Within r2SCAN, tetragonal B$_2$Nb$_3$ (space group P4/mbm) is found to have a N(E) within ~0.2 eV of E$_F$ of 0.268 states/eV per atom.

rhombohedral dimolybdenum carbide (space group R$\bar{3}$m) was studied in r2SCAN+rVV10, where its mean atomic volume equals 12.3 Å3/atom.

Ag2ZnSiS4 (space group I-4) was studied in PET-OMAD-S (machine-learned potential), where its bulk modulus equals 71 GPa.

Within PBE0, GaAl3AsSb3 (space group Amm2) (at 1 GPa) is found to have a calculated minimum direct band gap of 1.210 eV.

Within PBEsol, tetragonal O$_2$SnZn (space group I4$_1$/amd) is found to have a ΔH$_f$ of -1.05 eV atom⁻¹.

Within r2SCAN, ordered Rb$_{0.5}$Li$_{0.5}$Br (space group Immm) is found to have a mean atomic volume of 31.5 Å3/atom. Experiment gives Rb0.5Li0.5Br (Cmcm) a volume of 31.56 Å³/atom (diffraction).

Within r2SCAN, tetragonal Mg$_2$NbZn$_3$ (space group P4/mmm) is found to have a N(E) within ~0.2 eV of E$_F$ of 0.380 states/eV per atom, a direction-averaged ω$_p$ of 5.115 eV, an in-plane Drude plasma frequency of 5.457 eV, a c-axis Drude plasma frequency of 4.352 eV, a product of resistivity and electron mean free path, averaged over directions of 13.32 10⁻¹⁶ Ω m² and a resistivity–mean free path product in the basal plane of 11.87 10⁻¹⁶ Ω m².

tetragonal S$_2$SeZn$_3$ (space group I$\bar{4}$m2) (-1% (100) biaxial strain) was studied in mBJ, where its calculated band gap equals 3.30 eV.

tetragonal CaGd$_2$InS (space group P4/mmm) was studied in PBEsol (remark: not the ground state), where its elastic modulus C$_{13}$ equals 10.96 GPa, its elastic modulus C$_{33}$ equals 123.6 GPa, its elastic modulus C$_{44}$ equals 21.47 GPa, its max. atomic spin moment m$_s$ equals 6.955 Bohr magnetons, its Poisson's ratio from the Hill-averaged bulk and shear moduli equals 0.239 and its polycrystalline longitudinal elastic wave velocity v$_l$ equals 4.110 km s⁻¹.

Within PBEsol, trigonal Al$_2$IrPt$_2$ (space group P$\bar{3}$m1) (at 10 GPa) is found to have a mean atomic volume of 14.3 Å3/atom.

Within LDA, NaLiMgS2 (space group I-4m2) is found to have a calculated minimum direct band gap of 2.608 eV.

Within LDA, tetragonal AgFe$_2$Ni$_3$ (space group P4/mmm) is found to have a mean atomic volume of 11.3 Å3/atom.

tetragonal CuFePd$_2$ (space group P4/mmm) (uniaxial strain ε = -1.5% along [001]) was studied in optPBE-vdW, where its net magnetization equals 0.88 μB per atom.

Within r2SCAN, WNb5 (space group C2/m) is found to have a mass density of 10.21 g/cm3, a ⟨d$_{NN}$⟩ of 2.814 Å, a lattice parameter along the a axis of 9.849 Å, a unit-cell parameter b of 4.630 Å, a lattice constant c of 5.644 Å and a cell angle beta (conventional cell) of 125.0 degrees.

Mo3S3Se2Te (space group Cm) (+1.5% biaxial strain in the (001) plane) was studied in GFN1-xTB (tight binding) (remark: doubtful: it relaxed to a cell whose proportions differ from the given one's by over 8%), where its strain energy equals 3.983 meV/atom and its average of the two in-plane principal stresses (tension taken as positive) equals 2.203 GPa.

rhombohedral tin sesquiselenide (space group R$\bar{3}$m) was studied in mBEEF (remark: doubtful: it includes the strain energy of another functional's geometry), where its ΔH$_f$ equals -0.29 eV atom⁻¹.